DFT results

orthorhombic Sr2Ge | HSE06 with spin-orbit coupling where it matters, averaged at 300 K, over all directions | average effective mass of holes with the HSE06 hybrid functional: 0.52 m_0
O2 Sr1 Zn1 [Pnma] | PBEsol, with HSE06's band energies | relative contribution of acoustic phonons to the resistivity for conduction electrons, to the nearest 5 per cent: 0.00 % | electron momentum relaxation time: 24 fs | best-axis electron mobility from a full-matrix-element calculation: 140 cm2/V·s | abs(S) at ne = 10¹⁸ cm⁻³ (same model): 310 μV/K | m*_DOS (electrons, HSE06 bands): 0.35 m_0 | n-type weighted mobility μn(md*/m0)^(3/2): 24 cm2/V·s
S2 Tb1 [P2_1/c], gap: HSE06, wavelength: 633, thickness: 500 | r²SCAN+rVV10 with independent particles and HSE06's gap | difference in optical absorption threshold between polarizations: 0.20 eV | absorption coefficient at 633 nm: 0.04 per μm | photovoltaic efficiency limit for an absorber thickness of 500 nm: 4.0 % | ion-clamped dielectric constant within the independent-particle approximation (IPA): 8.45
Mn6 Rh1 Ru1 [P4/mmm] | r²SCAN | maximum on-site magnetic moment: 3.74 Bohr magnetons | saturation magnetic polarisation Js: 0.86 T | modulus of the electron spin polarization P(EF): 13 % | energetic preference for ferromagnetism over the lowest-lying alternative ordering: -319 meV per magnetic atom
Co3 Fe5 [Im-3m] | Meep, on r²SCAN | ER of the wire-grid polarizer (WGP) at 365 nm: 36.1 dB | TM transmittance of the wire-grid polarizer at 365 nm: 66 %
Cu3In2 [P-3m1] | r²SCAN | signed spin polarisation of the current (majority +, minority −): 0.00 % | ωp,min over all directions: 6.23 eV | ωp (maximum over directions): 7.16 eV | ρ × λ: 11.9 10⁻¹⁶ Ω m² | ρλ along the best axis: 11.0 10⁻¹⁶ Ω m² | resistivity × electron MFP, worst axis: 14.2 10⁻¹⁶ Ω m²
S1 Sc6 Te2 (10-1) [P2_1/c] | r²SCAN | electron work function: 2.80 eV
orthorhombic FeGaO3 [Pna21] | r²SCAN+U | crystal density: 5.51 g/cm3 | decomposition energy (negative if stable): 10 meV/atom [measured: density = 5330 kg/m³]
Ag1 Cd1 Cu1 Si1 Te4 [I-4] | r²SCAN+rVV10 | ΔHf: -0.20 eV/atom
Co3 Ga4 Mn1 [P4/mmm] | r²SCAN | crystal density: 8.70 g/cm3 | decomposition energy (negative if stable): 39 meV/atom | cohesive energy: 3.78 eV/atom | D(EF): 0.36 per eV per atom
Ag2 Cd1 S1 Sn1 Te3 [Cm] | r²SCAN+rVV10 | volume per atom: 30.7 Å3/atom
In2 Se5 [C2/m] | r²SCAN+rVV10 | crystal density: 5.44 g/cm3 | decomposition energy (negative if stable): 55 meV/atom | cohesive energy: 3.11 eV/atom
Ag1 As1 Cu2 Te4 (213) [I-42m] | r²SCAN+rVV10 | E_surf: 0.46 J/m^2
Ba3 Cu2 O5 [Immm] | r²SCAN+U (remark: without scattering by spins) | r2SCAN+U phonon thermal conductivity in the a direction at 300 K from Boltzmann transport theory: 4.49 W/m·K | b-axis lattice thermal conductivity κl at T = 300 K from Boltzmann transport theory at the r²SCAN+U level: 5.53 W/m·K | lattice thermal conductivity along the c axis at 300 K (BTE, r2SCAN+U): 4.45 W/m·K | maximum directional κL at 300 K from the r2SCAN+U phonon Boltzmann transport equation: 5.53 W/m·K | average lattice thermal conductivity of the isotopically pure crystal at 300 K (BTE, r2SCAN+U): 4.84 W/m·K
tetragonal AgGaS2 | HSEsol | theoretical band gap: 2.19 eV [measured: band gap = 2.65 eV]
Ag2 Be1 Si1 Te4 [I-42m] | perturbation theory (r²SCAN) | high-frequency dielectric constant used as input to AMSET: 9.5